| compound | symmetry | system | theory | remark | result | expt. |
|---|---|---|---|---|---|---|
| HfTiZr4Ga4 | P4/m | - | HSE06 | - | net moment 0.42 μB per atom | - |
| Y4SeO2 | R-3m, rhombohedral | - | MACE-MPA-0 (machine-learned potential) | - | energy of formation -2.11 eV per atom | - |
| CaSn2S3 | P-3m1, trigonal | - | LDA | - | onset of strong absorption (10 per μm) 1.831 eV; reflectance at 589 nm 41.88 %; refractive index at 589 nm 4.520; extinction coefficient at 589 nm 0.797; refractive index at 193 nm 1.050; extinction coefficient at 193 nm 1.852 | - |
| cesium silver bismuth bromide | Fm-3m, cubic | under biaxial strain of +2.4% in the (001) plane, other dimensions fixed | HSE06@PBE | - | calculated smallest direct gap 3.214 eV | Cs2AgBiBr6 (Fm-3m): smallest direct gap 2.5 eV (film, optical absorption) |
| InAl5P3Sb3 | P3m1, trigonal | under biaxial strain of +1.6% in the (0001) plane, other dimensions fixed | HSE06 | - | calculated band gap 0.24 eV | - |
| Pt5FeZn4 | P4/mmm, tetragonal | - | PET-OMat-S (machine-learned potential) | - | energy of formation -0.50 eV per atom | - |
| Ba2CdN2 | I4/mmm, tetragonal | +1% [110] uniaxial strain | GLLB-SC | doubtful | mean electron mass 0.66 electron masses | - |
| Pb3SnS2Se2 | Pmm2 | - | r2SCAN | - | volume 27.7 Å³ per atom | - |
| MgRuCuZn | Pmmm | +2.4% biaxial strain in the (001) plane | PBEsol | - | volume 13.9 Å³ per atom | - |
| Re6CoNi | P-6m2, hexagonal | - | MACE-MPA-0 (machine-learned potential) | - | bulk modulus 328 GPa | - |
| Ag2TeCl6 | R-3, rhombohedral | R3-type order, 67% pairs of dissimilar atoms | rev-vdW-DF2 | - | calculated band gap 2.30 eV | - |
| La4RhAu2In | R-3m, rhombohedral | at a pressure of 3 GPa | PET-MAD-S 1.6 (machine-learned potential) | - | volume 25.2 Å³ per atom | - |
| RbYIn2Br6 | R3, rhombohedral | +1.6% (10-10) biaxial strain | revPBE0 | - | calculated band gap 4.84 eV | - |
| SbTeO | I4/mmm, tetragonal | - | TM | - | density of states within about 0.2 eV of the Fermi level 0.167 states/eV per atom | - |
| Mg2CdSnO4 | Imm2 | - | r2SCAN | - | lattice constant a 5.585 Å; lattice constant b 5.653 Å; lattice constant c 8.217 Å; density 4.401 g/cm³; mean distance to the nearest neighbour 2.036 Å | - |
| W3Pt2 | P6_3/mmc, hexagonal | - | PBEsol | doubtful: the cell is unstable against strain in DFT | elastic constant C11 212.4 GPa; elastic constant C12 300.7 GPa; elastic constant C13 183.6 GPa; elastic constant C33 342.1 GPa; elastic constant C44 70.93 GPa | - |